crystal & symmetry & case & lab value & functional & remark & result \\
\hline
scheelite O₄SrW & - & - & bulk modulus = 64 GPa & PBEsol & - & bulk modulus 72 GPa \\
Au₃Ba₄Zn & Pmm2, #25 & Ga atom occupying a Zn lattice site (Ga_{Zn}), 1 out of 4 & - & PET-OMAD-S (machine-learned potential) & - & substitution energy -0.4 eV \\
InSe₂Y & R3̄m, #166 & - & - & PBEsol & - & volume 27 Å³/atom \\
double perovskite La₂NiO₆Pt & - & (010) slab, 5.7 Å thick & - & PBEsol & - & largest spin moment on one atom 0.631 μB \\
AsIn₃SSe₂ & Pmn2₁, #31 & (100) slab, 8.2 Å thick & - & HSE06 & - & surface energy 0.3 J/m2 \\
Sc₅Si₃ & P6₃/mcm, #193 & Mg atom occupying a Sc lattice site (Mg_{Sc}) (15-fold site), 1 out of 20 & - & r2SCAN & - & lattice constant a 7.873 Å; lattice constant c 5.855 Å; mean distance from the doped site to its 15 nearest neighbours 3.258 Å; change in volume per atom -0.025 % \\
β-cristobalite-type GeO₂ & I4̄2d, #122 & (110) slab, 5.4 Å thick & - & SCAN & - & ionization energy 8.4 eV \\
pyrochlore Mo₂O₇Y₂ & - & H atom occupying an O lattice site (H_{O}) (next to 4 Y), 1 out of 28 & - & HSE06 & - & net spin moment of the cell 17 μB; largest spin moment on one atom 1.431 μB \\
RhY₃ & Pnma, #62 & - & - & mTASK & - & density of states within about 0.4 eV of the Fermi level 0.885 states/eV per atom \\
Cu2SbTe3 & Cc & (010) surface, 7.3 Å film & - & r2SCAN & - & calculated band gap 0.0 eV \\
ordered Rb₁.₅Na₀.₅WO₄ & P3̄m1, #164 & S atom occupying an O lattice site (S_{O}) (2-fold site), 1 out of 24 & - & r2SCAN+rVV10 & - & substitution energy 2.3 eV \\
chalcopyrite AgAlSe₂ & - & Co atom occupying an Al lattice site (Co_{Al}), 1 out of 8 & undoped AgAlSe2 (I-42d): band gap = 2.7 eV (powder, diffuse reflectance) & HSE06 & doubtful: the moment doesn't fit the electron count, so bands are partly filled on this k-mesh & calculated widest gap near the Fermi level 2.200 eV; calculated gap between filled and empty levels 0.000 eV; net spin moment of the cell 3.767 μB; largest spin moment on one atom 2.541 μB \\